Computed values

Zn2NiO3 [P-3m1, No. 164] by DFT (PBEsol) => largest local magnetic moment (spin contribution) 1.507 Bohr magnetons
In2O2Te [I4/mmm, No. 139], on the lattice of Bi2O2Te by DFT-LDA => D(E) averaged from about 0.2 eV below to about 0.2 eV above E_F 0.479 states/eV per atom
Mn3Si [P6_3/mmc, No. 194], spins up-up-down by r2SCAN meta-GGA (remark: doubtful) => mean atomic volume 12.6 Å3/atom; vs experiment: Mn3Si (Fm-3m): volume 11.71 Å³/atom (diffraction)
YTiNbIr2 [I-4m2, No. 119] by DFT (PBEsol) => C33 243.2 GPa, C44 42.69 GPa, ν_H 0.364, polycrystalline longitudinal sound velocity 4.750 km s⁻¹, transverse sound velocity v_t of the polycrystalline aggregate 2.193 km s⁻¹, θ_D^el 273.7 K